Crystal, Symmetry, Case, Method, Remark, Result, measured
GeSi3O8, P2/m, -, GGA-PBEsol, -, softest optical mode frequency at q = 0 (negative if unstable) 197.4 cm⁻¹; direction-averaged optical dielectric constant 3.663; directionally averaged long-wavelength refractive index 1.914, -
SrSiOSe2, "P2_12_12_1, orthorhombic", -, GGA-PBEsol, -, calculated lowest direct band-gap energy E_dir 3.191 eV, -
CsGeBiBr6, "P312, trigonal", -, HSE06 hybrid DFT, -, average volume per atom 42.8 Å^3/atom, -
Al4GaSc3N8, "Cm, monoclinic", -, HSE06 hybrid DFT, -, unit-cell edge length a 21.04 angstrom; b 3.265 angstrom; c-axis lattice parameter 5.753 angstrom; ρ 3.709 g/cm3; average nearest-neighbour interatomic distance 1.930 angstrom; lattice angle β of the conventional cell 105.8 degrees, -
AuCa2O2Cl, "R-3m, rhombohedral", -2% biaxial strain in the (0001) plane, GGA-PBEsol, -, calculated band gap E_g 2.95 eV, -
LiMgPdSn-type CoFeCrGe, -, -, MACE-MPA-0 (machine-learned potential), -, softest optical mode frequency at q = 0 (negative if unstable) 172.3 cm⁻¹, -
YbTlBr3, "Pm-3m, cubic", -, MACE-MPA-0 (machine-learned potential), -, bulk modulus K 21 GPa, -
Al5Sb3Se3, "Pmm2, orthorhombic", +0.8% uniaxial strain along [010], r2SCAN meta-GGA, -, average volume per atom 28.6 Å^3/atom, -
RuN3O3Cl, P63mc, -, rVV10, -, elastic stiffness constant C13 8.72 GPa; elastic stiffness constant C33 26.79 GPa; elastic stiffness constant C44 1.86 GPa; Hill-averaged Poisson ratio 0.365, -
Bi2SbS, "R-3m, rhombohedral", -, HSE06 hybrid DFT, doubtful, density of electronic states g(E) within roughly 0.2 eV on either side of the Fermi level 0.516 states/eV per atom; average Fermi velocity 9.727 10⁵ m/s, -
delafossite AgAlO2, R-3m, +0.75% uniaxial strain along [11-20], r2SCAN meta-GGA, -, average volume per atom 11.1 Å^3/atom, unstrained AgAlO2 (P63/mmc): volume 11.09 Å³/atom (diffraction)
Hf3B4, "Immm, orthorhombic", -, r2SCAN meta-GGA, -, average volume per atom 11.6 Å^3/atom, -